PBEsol, with the gap widened to HSE06's run on β-InSe finished: optical dielectric constant ε_∞ with the gap opened to match HSE06 = 7.0, static relative permittivity ε_r with the bandgap opened to match HSE06 = 9.8
Boltzmann equation in r²SCAN run on ZrIrBi in F4̄3m, cubic finished: relative coherence contribution to the lattice thermal conductivity at 300 K (BTE, r2SCAN) = 0.28 %, max/min LTC anisotropy at 300 K (DFT-r2SCAN + BTE) = 1.00, lattice thermal conductivity along the least conductive direction at 300 K (BTE, r2SCAN) = 12.53 W m-1 K-1, average frequency-normalised phonon linewidth at 300 K (Boltzmann transport, r2SCAN) = 0.48 %, mean phonon thermal conductivity at 300 K calculated with the r2SCAN functional = 12.5 W m-1 K-1
r²SCAN, for the best-conducting or the mean polarisation run on ScAg₂In₄ in P4/mmm, tetragonal finished: energy of the lowest-lying plasmon mode for the most conducting or the mean polarization = 11.68 eV
TASK run on AgGa₃P₂Se₂ in P4̄m2, tetragonal finished: calculated bandgap = 1.77 eV
r²SCAN+U run on PdCrSbO₆ in P4₂nm, tetragonal, (210) surface plane finished: surface energy σ = 1.38 J/m^2
HSEsol run on AuAsO₄ in C2/c, monoclinic finished: net magnetization = 0.00 μB per atom
r²SCAN+U with the gap of HSE06, with independent particles run on Ni₂V₄O₉ in Cc, monoclinic finished: 248 nm k value of the film = 0.88, n (film, λ = 248 nm) = 2.51
PET-OMAD, anharmonic (SCPH), static frequency at 300 K, on a structure that the potential relaxed and DFT didn't run on CuAu2AsO4 in P1, temperature: 300 finished: static SCPH frequency of the lowest zone-center optical mode at 300 K using an MLIP = 49 cm⁻¹
r²SCAN with spin-orbit coupling run on CaSb₃ in P1̄, triclinic finished: signed inversion gap at the r2SCAN level (positive if normal, negative if inverted) = -0.20 eV
r2SCAN meta-GGA run on Er2NCl2 in P-3m1 finished: electrical resistivity at 300 K = 53.3 μΩ-cm
Meep, on r²SCAN run on YScAl in Cmcm, orthorhombic finished: dense L/S contrast of the mask = 94.5 %, mask ΔBF between two pitches = 10.0 nm
DD-r²SCANH with spin-orbit coupling run on CuBC₄N₄ in P4̄3m, cubic finished: minimum direct energy gap less the fundamental gap with the dielectric-dependent hybrid DD-r²SCANH = 0.15 eV
r2SCAN meta-GGA run on Zr2As3Se in P4mm finished: r2SCAN resistivity of a square wire of width 8 nm at 300 K = 35.1 μΩ-cm
r²SCAN+rVV10 run on Bi₂SnTe₄ in R3̄m, rhombohedral finished: K_0 = 32 GPa [measured: bulk modulus = 35 GPa (synchrotron powder XRD in a diamond anvil cell)]
HSEsol run on AlGeO₃ in P3̄1m, trigonal finished: E_form = -2.43 eV atom⁻¹
r2SCAN meta-GGA run on Pr₃AsSe₂ in Immm, orthorhombic, (105) surface plane finished: WF = 2.54 eV
Boltzmann equation in r²SCAN+rVV10 run on Bi₁₀Te₃ in R3̄m, rhombohedral finished: average frequency-normalised phonon linewidth at 300 K (Boltzmann transport, r2SCAN) = 1.38 %
r2SCAN meta-GGA run on Sc5SiSe4 in I4/m finished: net magnetization = 0.00 μB per atom
r²SCAN+rVV10 run on Pb2EuI6 in R-3m finished: modulus of rigidity (G) = 7 GPa, elastic modulus = 18 GPa
r2SCAN meta-GGA run on KY(TeO₃)₂ in Pnma, orthorhombic, (102) surface plane finished: surface energy σ = 0.41 J/m^2
HSE06, with r²SCAN's spin-orbit correction run on Na₂HgSnSe₄ in I4̄, tetragonal finished: calculated photodiode band gap = 1.88 eV
r²SCAN+U run on Li₄Ni₃Sn₃Sb₂O₁₆ in Cm, monoclinic finished: frequency of the softest optical mode at the Brillouin-zone center = 93 cm⁻¹
r²SCAN+rVV10 run on YVO₄ in I4₁/amd, tetragonal finished: highest AO figure of merit for longitudinal acoustic waves = 2.29 10⁻¹⁵ s³/kg, Brillouin figure (n⁷p²/ρv)_max = 180 10⁻⁹ m² s/kg, dn_avg/dP = 2.72 10⁻³ per GPa, maximum stress-optic constant C = 15.67 per TPa
HSE06 hybrid DFT run on Y₂HfO₅ in Cmcm, orthorhombic finished: calculated E_g^dir = 5.96 eV, calculated E_gap with SO coupling = 5.82 eV, D_calc = 5.87 g/cm3, energy relative to competing phases = 30 meV/atom
r²SCAN+rVV10 run on ordered Mg₀.₂Zn₀.₈Te in I4̄, tetragonal finished: E_form = -0.62 eV atom⁻¹
HSE06 hybrid DFT run on GeSiSe₃ in P2₁/c, monoclinic finished: calculated E_g^dir = 1.95 eV
r2SCAN meta-GGA run on Y3Se3S in I4132 finished: D_calc = 4.85 g/cm3, energy relative to competing phases = 34 meV/atom, E_coh per atom = 5.47 eV atom⁻¹, D(E_F) = 0.37 per eV per atom
Boltzmann equation in the hybrid HSE06+D3 run on BiScS₃ in P2₁/m, monoclinic, temperature: 300 finished: mean phonon thermal conductivity at 300 K from Boltzmann transport with the HSE06 hybrid functional = 5.25 W m-1 K-1, lowest directional lattice thermal conductivity at 300 K from the Boltzmann transport equation with HSE06 = 1.82 W m-1 K-1, ratio of maximum to minimum directional lattice thermal conductivity at 300 K from the Boltzmann transport equation with HSE06 = 4.40, HSE06-BTE average phonon linewidth normalized by frequency at 300 K = 1.62 %, fractional contribution of the wave-like channel to κ_ph at T = 300 K (BTE, HSE06 force constants) = 3.19 %
r²SCAN, for the best-conducting or the mean polarisation run on LaPd₆Sn₄ in P6̄m2, hexagonal (remark: above a zero of ε1 at 2.00 eV that is too damped to count) finished: energy of the lowest-lying plasmon mode for the most conducting or the mean polarization = 12.92 eV
the Bethe-Salpeter equation for an X-ray absorption spectrum (on r²SCAN's bands) run on Ba₂YBiO₆ in Fm3̄m, cubic finished: O K-edge XANES first-peak cross section (BSE) = 1.53 Mb
r²SCAN+rVV10 run on Sn₄S₅ in I4/m, tetragonal finished: V/N = 24.0 Å^3/atom
r2SCAN meta-GGA run on KCuZnTe2 in I-4m2 finished: r2SCAN high-frequency relative permittivity = 6.67